First-principles data

Compound & Symmetry & Case & Method & Result & experiment \\
\hline
wurtzite MgTe & P63mc & - & GGA-PBE & lattice constant a 4.609 Å; lattice constant c 7.498 Å; density 3.657 g/cm³; mean distance to the nearest neighbour 2.818 Å; mean distance from Mg to its 4 nearest neighbours 2.819 Å & a = 4.52, c = 7.33 Å (diffraction), density = 3.85 g/cm³ (wurtzite) \\
PtPdNi2Si4 & Pm & - & GGA-PBE & lattice constant a 5.419 Å; lattice constant b 3.462 Å; lattice constant c 5.885 Å & - \\
CdZnTe2 & P3m1 & Mn substituting for Zn, 1 in 9 & GGA-PBE & lattice constant a 4.520 Å; lattice constant c 7.458 Å; mean distance from the doped site to its 4 nearest neighbours 2.753 Å; change in volume per atom 0.292 % & - \\
MgZnO2 & R-3m & - & GGA-PBEsol & lattice constant a 3.006 Å; lattice constant c 14.62 Å; density 5.300 g/cm³; mean distance to the nearest neighbour 2.111 Å; shortest distance between two atoms 2.102 Å & - \\
CuInPI & I212121 & Zn substitutional on Cu, dopant: Zn, 25% & GGA-PBE & lattice constant a 5.892 Å; lattice constant b 6.161 Å; lattice constant c 12.77 Å; mean distance from the doped site to its 2 nearest neighbours 2.341 Å; change in volume per atom 3.058 % & - \\
TaSiC2 & P3m1 & - & GGA-PBE & lattice constant a 3.219 Å; lattice constant c 16.66 Å & - \\
Na2PdC2 & P-3m1 & P substitutional on C, on 1 of 12 sublattice sites & r²SCAN & lattice constant a 4.478 Å; lattice constant c 5.339 Å; mean distance from the doped site to its nearest neighbour 1.590 Å; change in volume per atom 3.742 % & - \\
GeSi2N4 & I-42d & - & GGA-PBE & lattice constant a 6.587 Å; lattice constant c 6.683 Å & - \\
LiCoAs & P4/nmm & - & r²SCAN & lattice constant a 3.708 Å; lattice constant c 6.110 Å & - \\
Lu3Sc2N5 & R-3m & O substituting for N (site 1 of 3), 20% O & GGA-PBE & lattice constant a 3.292 Å; lattice constant c 40.20 Å; mean distance from the doped site to its 6 nearest neighbours 2.400 Å; change in volume per atom -0.709 % & - \\
PbSnS2 & R-3m & - & GGA-PBE & lattice constant a 4.192 Å; lattice constant c 20.53 Å; density 6.216 g/cm³; mean distance to the nearest neighbour 2.948 Å; shortest distance between two atoms 2.932 Å & PbSnS2 (teallite, Pnma): density = 6.36 g/cm³ (measured on mineral) \\
Ge2BiSbTe5 & R3m & - & rev-vdW-DF2 & lattice constant a 4.263 Å; lattice constant c 53.65 Å & - \\